First-principles data

At the r2SCAN level, Cs2Mg2CoSb3O12 (P-1, No. 2) shows a mass density of 5.01 g/cm^3, a decomposition energy ΔE_d (compound minus competing phases) of 16 meV/atom and a cohesive energy E_c of 4.46 eV per atom. At the HSE06 level, CdBeS2 (P41212, No. 92) shows a calculated minimum direct band gap of 3.57 eV. According to r2SCAN, a NbV2O6(10-1) slab (P21, No. 4) has a surface formation energy of 1.11 J m-2. At the the study of a defect (r2SCAN+rVV10, against HSE06's band edges, with one trapped carrier's self-interaction removed) level, Se-site As (As_Se) in SrGeOSe2 (P212121, No. 19) shows a defect formation enthalpy at mid-gap E_F under the growth conditions most favourable to the defect of 1.48 eV. According to r2SCAN, HfNb4Si2Sb (C2/m, No. 12) has an average vacancy-set energy of 2.03 eV. According to PBEsol ΔSCF, KYSiS4 (P21, No. 4) has a Stokes shift of Ce(III) luminescence of 0.31 eV. According to r2SCAN+rVV10, CaZrSb (P4/nmm, No. 129) has a bulk modulus B_0 of 66 GPa. According to r2SCAN, CsBa2Mo2ReO12 (C2/c) has a Wulff-averaged surface energy of 0.24 J m-2, a dominant facet family's share of the equilibrium crystal shape (ECS) area of 58 %, a degree of flatness of the equilibrium particle shape of 3.09, an elongation of the Wulff shape of 1.03, a sphericity of the Wulff shape of 0.75 and a formation energy at a particle size of 5 nm of -2.467 eV per atom. According to r2SCAN, Ba2La2Sb3 (I-4) has a bulk modulus B_0 of 39 GPa. At the r2SCAN+rVV10 level, Ir2N (P63/mmc, No. 194) shows a magnetic moment per atom of 0.00 μB/atom. At the r2SCAN+rVV10 level, the (10-11) surface of hexagonal antiperovskite Ba3SbN (P63/mmc) (remark: may be polar) shows a surface formation energy of 0.65 J m-2. At the HSEsol level, Ga15PbSnSb15 (Cm) shows a formation energy per atom of -0.18 eV per atom. According to r2SCAN, Ta3B2 (P4/mbm, No. 127) has a volume per atom of 12.6 Å³ per atom. According to r2SCAN, KSc6Hf2N9 (P-3m1, No. 164) has a mass density of 6.00 g/cm^3, a decomposition energy ΔE_d (compound minus competing phases) of 1 meV/atom and a cohesive energy E_c of 6.49 eV per atom. At the r2SCAN level, ThZnAsN (P4/nmm, No. 129) shows a bulk modulus B_0 of 83 GPa. At the derived from a search for surface states (r2SCAN) level, CaNdGa3O7 (P21, No. 4) (remark: may differ on a face or cut of like energy; 4f levels left out) shows a surface band gap as a percentage of the bulk gap at the semi-local level of 59 %. At the HSE06 level, LaZnAsO (Cmcm, No. 63) shows a calculated band gap of 0.00 eV. As measured, LaZnAsO (tetragonal ZrCuSiAs-type, P4/nmm) has a band gap of 1.5 eV (quoted from earlier work). According to r2SCAN, Cs2InAlF6 (Fm-3m, No. 225) has a calculated band gap of 4.84 eV. At the r2SCAN+U level, Mn11As2O16 (C2/m, No. 12) shows a bulk modulus B_0 of 132 GPa. At the r2SCAN level, Al3BC (R3m) shows a lowest antisite pair formation energy of 5.05 eV. According to r2SCAN, the neutral O vacancy (V_O) in TaNb38O40 (P4, No. 75) has a vacancy-induced change in total magnetic moment of 0.00 Bohr magnetons. At the r2SCAN level, a Pb3CdRu4O14(001) slab (C2, No. 5) shows a surface formation energy of 0.95 J m-2. At the r2SCAN level, Zr6Cu3Bi2Sb7 (P-4m2, No. 115) shows a mass density of 8.22 g/cm^3, a decomposition energy ΔE_d (compound minus competing phases) of 94 meV/atom, a cohesive energy E_c of 4.26 eV per atom and a N(E_F) of 0.48 per eV per atom. At the learned potential, on a structure that it relaxed and DFT didn't level, a diiron silicide(0001) slab (P-3m1, No. 164) shows an E_ads(C) from an ML potential on its own relaxed geometry without DFT relaxation of 2.45 eV, an E_ads(O) from an ML potential on its own relaxed geometry without DFT relaxation of -0.42 eV and a MLIP-predicted adsorption energy difference (C minus O) at the MLIP-optimized geometry without DFT reoptimization of 2.88 eV.